Calculations on Cu2HgTiS4 (space group I-42m, No. 121) with HSE yield a computed band gap of 1.27 eV. Calculations on RuB (space group Immm, No. 71) with GGA-PBEsol yield an E_f of -0.34 eV/atom. With MACE-MPA-0 (machine-learned potential), we obtain for Mg2PbSiP4 (space group I-4, No. 82) a lowest zone-center optical phonon frequency (negative if imaginary) of 83.18 cm-1. With r²SCAN, we obtain for TiNiSi (space group P63mc, No. 186) a N(E) within ~0.2 eV of EF of 0.294 states/eV per atom. With MACE-MPA-0 (machine-learned potential), we obtain for MgB2GeN4 (space group I-42m) (-2.4% uniaxial strain along [100]) a volume per atom of 8.6 Å^3/atom. Calculations on Ba3SrGe2S8 (space group Pm) with r²SCAN yield a computed band gap of 2.93 eV. With MS2, we obtain for KSrSb (space group F-43m, No. 216) a volume per atom of 42.5 Å^3/atom. With GGA-PBEsol, we obtain for Mg3Cd5C4 (space group P-43m) (remark: doubtful: the cell and its end members may not have kept one structure) a formation energy referenced to the Fm-3m phases of Mg2C and Cd2C of -34.60 meV/atom. Calculations on Cd3Al3Sb3S2O (space group Cm, No. 8) with vdW-DF3-opt1 (remark: doubtful: it includes the strain energy of another functional's geometry) yield a formation energy referenced to the R3m phases of CdAlSbS and CdAlSbO of 4.708 meV/atom. Calculations on ZnAlPSe (space group R3m, No. 160) ((0001) plane strained biaxially by +1.6%) with HSE yield a computed band gap of 2.90 eV. Calculations on InGa3P3Sb (space group P3m1) (-0.8% biaxial strain in the (11-20) plane) with DFT-LDA yield an E(ε) − E(0) of 1.242 meV/atom and a mean in-plane normal stress in the tension-positive convention of -1.104 GPa. With SOGGA11, we obtain for In2Si (space group C2/m, No. 12) a volume per atom of 24.3 Å^3/atom. Calculations on Sc3Zn2Ga (space group P-3m1) with r²SCAN (remark: without LO-TO splitting) yield a maximum zone-center phonon frequency (no LO-TO splitting) of 237 cm-1. Calculations on RbKAg2Te2 (space group P-3m1, No. 164) with B1WC yield a volume per atom of 32.1 Å^3/atom. With HSE, we obtain for Ni9InSb2 (space group P-3m1, No. 164) a N(E) within ~0.4 eV of EF of 0.332 states/eV per atom. As measured, TiFeCoSi (F-43m) has a saturation moment per atom of 0.3108 μB (magnetometry). Calculations on TiFeCoSi (space group F-43m, No. 216) with BLYP yield a net spin moment of 0.24 Bohr magnetons per atom.